compound, symmetry, case, expt., functional, remark, computed energy gap [eV]
rock-salt InN, Fm-3m, -, "InN (wurtzite, P63mc): band gap 0.7 eV (298 K, approximate)", LDA, -, 0.20
Zr3GeO8, No. 71, -1% uniaxial strain along [010], -, PBE, -, 2.09
MnP-type PdSi, -, -, "band gap 0 eV (B31, a metal, no gap)", r2SCAN+rVV10, -, 0.00
GaAl2NP2, No. 119, on the lattice of InAl2NP2, -, HSE06, -, 1.05
tetragonal BaTiO3, -, +3.6% shear strain between [110] and [001], BaTiO3 (P4mm): band gap 3.3 eV (n-type), GW (G0W0@PBE), "doubtful: the cells may differ in a second way, such as a distortion that only some of them made, so their differences needn't come from the stated change", 3.71
InCuNiSn, No. 31, on the lattice of AgCuNiSn, -, PBEsol, -, 0.00
In4ClBr3, Cmmm, -, -, HSE06@PBE, -, 1.64
ordered Ta0.5Nb0.5P, No. 5, +1% biaxial strain in the (010) plane, -, AM05, -, 0.00
Na4PNF2, No. 156, at 3 GPa, -, LAK, -, 0.00
TiSSe, No. 12, on the lattice of HfSSe, -, HSE06, -, 0.62
WMoS2Se2, Pm, -3% biaxial strain in the (001) plane, "WMoS2Se2 (alloy, P63/mmc): optical gap 1.74 eV (nanostructure, UV-Vis absorbance)", LDA, -, 0.96
clinoenstatite (MgSiO3), -, -, "MgSiO3 (enstatite, Pbca): band gap 8.8 eV (300 K, normal-incidence specular reflectance)", PBEsol0, -, 7.40